DFT-LDA gives Ga2 Ge2 Se5 [P3̄m1] a density of states within about 0.2 eV of the Fermi level of 0.221 states/eV per atom.

GGA-PBE predicts that a 2D slab of Se1 Sn1 Te1 has a density of states within about 0.2 eV of the Fermi level of 0.377 states/eV per atom.

MS2 gives SnTe [P63/mmc] (started as NiAs type) a density of states within about 0.2 eV of the Fermi level of 0.188 states/eV per atom and a mean Fermi velocity of 6.144 10⁵ m/s.

WC gives MnSnSe3 [R3] (+2% uniaxial strain along [0001]) a density of states within about 0.2 eV of the Fermi level of 0.414 states/eV per atom, a spin polarisation near the Fermi level of 13.54 % and a largest spin moment on one atom of 4.121 μB.

AM05 gives Hf1 N3 Ti1 Zr1 [P3m1] (under biaxial strain of +1.5% in the (0001) plane) a density of states within about 0.2 eV of the Fermi level of 0.344 states/eV per atom.

MS2 predicts that Ag1 In1 [P4/mmm] has a density of states within about 0.2 eV of the Fermi level of 0.335 states/eV per atom and a mean Fermi velocity of 12.19 10⁵ m/s.

GGA-PBE predicts that Hf1 O4 V1 [Cmmm] has a density of states within about 0.2 eV of the Fermi level of 0.519 states/eV per atom, a spin polarisation near the Fermi level of 100 % and a largest spin moment on one atom of 1.043 μB.

DFT-LDA gives Mg1 Pb1 [P4/mmm] (under biaxial strain of +3.6% in the (001) plane) a density of states within about 0.2 eV of the Fermi level of 0.419 states/eV per atom, a mean Fermi velocity of 12.85 10⁵ m/s and a mean in-plane stress, positive in tension of 0.607 GPa.

GGA-PBEsol gives a sheet of VSnSe4 (+1.6% biaxial strain in its plane) a density of states within about 0.2 eV of the Fermi level of 0.464 states/eV per atom, an energy relative to the unstrained cell of 4.137 meV/atom and a mean in-plane stress, positive in tension of 1.167 N/m.

GGA-PBEsol predicts that Au1 Cu2 Sn1 [Ama2] has a density of states within about 0.2 eV of the Fermi level of 0.261 states/eV per atom.

RPBE gives Mn1 Pd3 [Pm3̄m] a density of states within about 0.2 eV of the Fermi level of 0.944 states/eV per atom, a mean Fermi velocity of 3.381 10⁵ m/s, a spin polarisation near the Fermi level of -3.89 % and a largest spin moment on one atom of 3.742 μB. When Mn1 Pd3 (I4/mmm) is measured, the ordered moment is 4 μB (for Mn, give or take 0.2, by neutron diffraction, on a polycrystal).

r2SCAN+rVV10 predicts that Au1 Cu2 Pt1 [F4̄3m] has a density of states within about 0.2 eV of the Fermi level of 0.332 states/eV per atom and a mean Fermi velocity of 7.907 10⁵ m/s.